PtNi3 (space group P-6m2), on the lattice of Ni3Fe; SCAN; magnetic moment: 0.65 μB/atom [observed: unstrained Ni0.75Pt0.25 (alloy): saturation moment per atom = 0.44 μB]
NiCoSi2 (space group Pmm2), +4.5% shear strain between [001] and [010]; LDA; magnetic moment: 0.00 μB/atom
fcc Co; GGA-PBEsol; magnetic moment: 1.56 μB/atom [observed: saturation moment per atom = 1.7 μB (fcc, approximate value)]
Heusler TiCo2Sn (space group Fm-3m), at 4.5 GPa; LDA; magnetic moment: 0.40 μB/atom [observed: TiCo2Sn (full Heusler, Fm-3m) at ambient pressure: saturation moment per atom = 0.49 μB]
full-Heusler Fe2MnSi; GGA-PBE; magnetic moment: 0.75 μB/atom [observed: saturation moment per atom = 0.583 μB (L2_1)]
FePd3 (space group P4/mmm); GGA-PBEsol (remark: not the ground state); magnetic moment: 0.00 μB/atom [observed: FePd3 (Pm-3m): saturation moment per atom = 1.09 μB (experimental moment per formula unit)]
NiCoSrBaO5 (space group Pmmm), at 2 GPa; LDA; magnetic moment: 0.40 μB/atom
Fe7Mn (space group P2/m), +1% biaxial strain in the (001) plane; LDA; magnetic moment: 1.98 μB/atom
Mn3CoMgO8 (space group R-3m); PBE+U; magnetic moment: 0.92 μB/atom
Co3Au3O8 (space group R32); GGA-PBEsol; magnetic moment: 0.32 μB/atom
CoNiCu (space group C2), -4.5% biaxial strain in the (010) plane; r²SCAN+rVV10; magnetic moment: 0.80 μB/atom
cubic double perovskite ReCrSr2O6, +1% biaxial strain in the (001) plane, other dimensions held; GGA-PBE (remark: doubtful); magnetic moment: 0.10 μB/atom [observed: ReCrSr2O6 (Fm-3m): saturation moment per atom = 0.129 μB (film, magnetometry)]
AlCoAg2 (space group P3m1), at 2.5 GPa; GGA-PBEsol; magnetic moment: 0.24 μB/atom
CaCu5-type Ni5La (space group P6/mmm); LDA; magnetic moment: 0.00 μB/atom
PdNi3F8 (space group R-3); r²SCAN; magnetic moment: 0.33 μB/atom
CrW2N3 (space group P-6m2); GGA-PBE (remark: not the ground state); magnetic moment: 0.33 μB/atom
NiCo2FeB4 (space group Amm2), +2.4% uniaxial strain along [001], other dimensions held; GGA-PBEsol; magnetic moment: 0.04 μB/atom
MoNaK2F6 (space group Fm-3m); GGA-PBE; magnetic moment: 0.30 μB/atom
Li3Cr2NiO6 (space group C2/m); r²SCAN; magnetic moment: 0.58 μB/atom
MnCdSe2 (space group R-3m), +1.5% uniaxial strain along [0001]; GGA-PBEsol; magnetic moment: 0.00 μB/atom
RbZnFeF6 (space group Imma); r²SCAN; magnetic moment: 0.00 μB/atom
ZnCoTe2 (space group R3m), -1.5% uniaxial strain along [1-100]; GGA-PBE; magnetic moment: 0.48 μB/atom
Cu2VSc (space group P4/mmm); GGA-PBEsol; magnetic moment: 0.38 μB/atom
InMn2AgTe4 (space group I-42m); rSCAN; magnetic moment: 0.00 μB/atom